Computed values

compound & symmetry & case & theory & remark & result & lab value \\
\hline
(010) KBiO2 surface & C2/c, No. 15 & - & r²SCAN+rVV10 & - & ionization potential 4.00 eV & - \\
Sr2Rh2Ga & C2/c & - & r²SCAN+rVV10 & - & density 6.63 g/cm3; energy above the lowest-energy combination of other phases -9 meV atom⁻¹; E_coh 4.22 eV atom⁻¹; DOS at E_F 0.38 per eV per atom & - \\
In16BAs15 & I-43m, No. 217 & - & r²SCAN+rVV10 & - & magnetization M 0.00 μ_B/atom & - \\
ordered Cd0.25Zn0.75Se & P-43m, No. 215 & - & the study of doping limits (r²SCAN+rVV10, against HSE06's band edges) & - & depth of the n-type pinning level below the bottom of the conduction band -0.22 eV; E_F − E_V at the p-type doping limit -0.37 eV & - \\
ZnSnBi2 & I-42d & (111) surface & r²SCAN+rVV10 & - & γ_surf 0.57 J/m2 & - \\
LiCa7(O2)8 & P1, No. 1 & - & r²SCAN0 & the magnetic order is undecided & magnetization M 0.04 μ_B/atom & - \\
Hf3GaC & Cmcm, No. 63 & Cl interstitial defect (Cl_i) & r2SCAN & - & Δμ_tot of the cell upon incorporation of a single Cl atom 0.00 μ_B & - \\
ordered TlTe0.5S1.5 & Pnma, No. 62 & - & r²SCAN+rVV10 & - & volume 27.2 Å³ per atom & volume 27.41 Å³/atom (293 K, diffraction) \\
(110) Ca2TaMoO6 surface & P21/c, No. 14 & - & r²SCAN+U & - & γ_surf 1.48 J/m2 & - \\
TaRuSb & F-43m & - & r²SCANh & - & formation enthalpy -0.57 eV atom⁻¹ & - \\
pentatitanium trisilicide (Ti5Si3) & I4/mcm, No. 140 & - & PBEsol & - & bulk modulus B_0 153 GPa & Ti5Si3 (P63/mcm): bulk modulus 140 GPa (single crystal, Hill average of elastic constants measured by resonance) \\
Sr2Cu(BO3)2 & P21/c & (10-2) surface & r²SCAN+U & perhaps lowered by a distortion & γ_surf 0.79 J/m2 & - \\
(101) Y2AlGe3 surface & Pnma, No. 62 & - & r2SCAN & - & γ_surf 0.87 J/m2 & - \\
Mg2ZnTe3 & Cc, No. 9 & Co interstitial defect (Co_i) & r²SCAN+rVV10 & - & interstitial cobalt binding energy -2.70 eV; volume occupied by a single inserted Co atom 5.7 Å^3; Δμ_tot of the cell upon incorporation of a single Co atom 1 μ_B & - \\
Ca2Pt4Al3 & Cmce, No. 64 & neutral Ca vacancy (VCa), Ca-rich & r2SCAN & - & formation energy E_f 3.17 eV & - \\
(331) L21 Ir2MnGa surface & - & - & r2SCAN & - & γ_surf 2.32 J/m2 & - \\
(100) Dy4RuTe surface & Pnma, No. 62 & - & r2SCAN & - & E_vac − E_F 2.86 eV & - \\
Ta3C2 & Immm, No. 71 & - & r2SCAN & - & volume 12.9 Å³ per atom & - \\
Sc8N5 & R-3m & (0001) surface & r2SCAN & on (0001), nearest to Sc & ΔE‡_diss from H2(g) (r²SCAN) 0.179 eV; r2SCAN saddle-point energy for H2 dissociation 0.18 eV & - \\
Sr3Pd2Sb3 & Cmcm, No. 63 & - & r2SCAN & - & modulus of rigidity 33 GPa; modulus of elasticity in tension 84 GPa & - \\
(01-15) ZnPbBiAs surface & R3m, No. 160 & - & RPBE & perhaps lowered by a distortion & γ_surf 0.13 J/m2 & - \\
Cu2InAlSeS3 & P1, No. 1 & - & r2SCAN & - & modulus of rigidity 30 GPa; modulus of elasticity in tension 80 GPa & - \\
Zr2Cr4Si5 & Ibam, No. 72 & - & r2SCAN & - & magnetization M 0.00 μ_B/atom & - \\
AgAlTeSe & I212121 & - & r²SCAN+rVV10 & - & volume 27.2 Å³ per atom & - \\